Computed values

* Zr₂N₂Se [P6₃/mmc, no. 194], under biaxial strain of -1% in the (0001) plane: PET-OMAD-S+D3(BJ) (machine-learned potential) lowest optical phonon frequency at Γ (imaginary shown as negative) 81.63 cm^-1
* TaSiP [P4/nmm, no. 129]: PBEsol density of electronic states g(E) within roughly 0.2 eV on either side of the Fermi level 0.229 states/eV per atom, Hill shear modulus 111.9 GPa, VRH Young's modulus 280.7 GPa, elastic stiffness coefficient c11 330.6 GPa, elastic stiffness coefficient c12 119.1 GPa, elastic stiffness coefficient c13 96.24 GPa
* CdIn₄P₄S [R3m, no. 160]: r²SCAN (remark: without LO-TO splitting) highest-frequency Γ mode without LO–TO splitting 331 cm^-1
* MnGaGe [P4/nmm, no. 129], under uniaxial strain of -2.4% in the [100] direction: BEEF-vdW (remark: doubtful) elastic strain energy 2.896 meV atom⁻¹, uniaxial tensile stress (negative in compression) -2.277 GPa
* Cu₂GaAlSe₄ [I-42m, no. 121]: MACE-MPA-0 (machine-learned potential) heat of formation -0.56 eV atom⁻¹
* Ge₂Si [I-4m2, no. 119]: GFN1-xTB (tight binding) volume per atom 23.5 Å³/atom
* HgZn₄STe₄ [R3m, no. 160], under uniaxial strain of -0.5% in the [1-100] direction: r²SCAN lattice parameter a 4.273 angstrom, c-axis lattice parameter 52.81 angstrom, crystallographic density Dx 5.972 g/cm^3, average nearest-neighbour interatomic distance 2.574 angstrom, shortest Te–X distance (X in the first shell) 2.630 angstrom, distance from tellurium to the furthest atom in its first coordination sphere 2.779 angstrom
* SO3 [P21/c], +3% shear strain between [001] and [010]: rVV10 calculated Eg 4.74 eV
* SeTe₂ [P1, no. 1]: HSE06+D3 distance from selenium to the furthest atom in its first coordination sphere 2.593 angstrom
* V6PtIn [Pm-3]: PBEsol+DMFT highest long-lived on-site d-electron moment in the paramagnetic (PM) phase 0.402 Bohr magnetons, largest unscreened (instantaneous) d-shell local moment 1.948 Bohr magnetons, quasiparticle mass enhancement 1.400
* Y₂ScPt₆Pd₃ [C2/m, no. 12], +1.5% biaxial strain parallel to (010), zero out-of-plane strain: r²SCAN average nearest-neighbour interatomic distance 2.837 angstrom, shortest Y–X distance (X in the first shell) 2.855 angstrom, distance from yttrium to the furthest atom in its first coordination sphere 2.943 angstrom
* VPt₂ [I4/mmm, no. 139]: HSE06 heat of formation -0.56 eV atom⁻¹; vs experiment: VPt2 (Immm): formation enthalpy -111.6 kJ/mol, or -0.3856 eV/atom (direct synthesis calorimetry at 1473 K)
* Li₂MgZnSb₂ [P-4m2, no. 115]: HSE06 lowest optical phonon frequency at Γ (imaginary shown as negative) 69.51 cm^-1
* GaIn₃As₂PSb [Pm, no. 6]: BEEF-vdW highest zone-center phonon frequency of the computed cell 279.9 cm^-1
* GaAl3P2As2 [Pmm2], at 4.5 GPa: PBEsol volume per atom 20.5 Å³/atom
* Hf2Se4Br3Cl [P1]: rVV10 incompressibility 26 GPa
* Sr2K2NiO2Se2 [I4/mmm]: PBEsol volume per atom 20.2 Å³/atom
* ZrSi₃C₄ [Amm2, no. 38]: PBEsol aggregate shear-wave velocity VS 4.594 km s⁻¹, Debye temperature from elastic constants 672.8 K
* filled beta-cristobalite-type CsTaN2 [Fd-3m]: LDA (remark: without LO-TO splitting) highest-frequency Γ mode without LO–TO splitting 1147 cm^-1
* Zr2CuAl [Pmmm]: PBEsol volume per atom 17.6 Å³/atom
* CaB2C2 [I4/mcm]: PBEsol0 calculated Eg 1.61 eV
* beta-GaSe [P63/mmc], +0.75% uniaxial strain along [1-100]: HSE06+D3 calculated Eg (direct) 1.867 eV, elastic strain energy 0.766 meV atom⁻¹, uniaxial tensile stress (negative in compression) 0.371 GPa; vs experiment: unstrained GaSe (P63/mmc): smallest direct gap 1.97 eV (powder, diffuse reflectance)
* Ag₂ZnSnS₄ [Pc, no. 7]: BEEF-vdW heat of formation -0.45 eV atom⁻¹
* CsCuC₂ [P4/mmm, no. 123]: PBEsol lowest optical phonon frequency at Γ (imaginary shown as negative) 27.47 cm^-1
* CdMoF6 [R-3]: GW (G0W0@HSE06) calculated Eg 4.39 eV
* GeTiO₄ [Cmmm, no. 65]: r²SCAN volume per atom 9.9 Å³/atom
* hcp Mn [P63/mmc]: r²SCAN density of electronic states g(E) within roughly 0.2 eV on either side of the Fermi level 1.318 states/eV per atom, mean Fermi speed 3.237 10⁵ m/s, Hill shear modulus 108.8 GPa, VRH Young's modulus 292.3 GPa, elastic stiffness coefficient c11 458.3 GPa, elastic stiffness coefficient c12 293.2 GPa; vs experiment: Mn (complex cubic, I-43m): shear modulus 82.6 GPa (polycrystal); Mn (α, I-43m): Young's modulus 198 GPa (polycrystal, 298 K, annealed)
* rock-salt NaBr [Fm-3m]: GW (G0W0@PBEsol) calculated Eg 6.66 eV; vs experiment: band gap 7.4 eV
* Ba₂AuO₂Br [R-3m, no. 166]: PBEsol Hill shear modulus 13.89 GPa, VRH Young's modulus 37.82 GPa, elastic stiffness coefficient c11 70.68 GPa, elastic stiffness coefficient c12 40.85 GPa, elastic stiffness coefficient c13 30.93 GPa
* Mg6InAl [Amm2]: HSE06 (remark: without LO-TO splitting) highest-frequency Γ mode without LO–TO splitting 262 cm^-1
* SbN₉ [R-3, no. 148], P = 8 GPa: HSE06+D3(BJ) (remark: without LO-TO splitting) highest-frequency Γ mode without LO–TO splitting 2314 cm^-1
* BeCaSnSiP₄ [I-4, no. 82]: PBEsol (remark: without LO-TO splitting) highest-frequency Γ mode without LO–TO splitting 478 cm^-1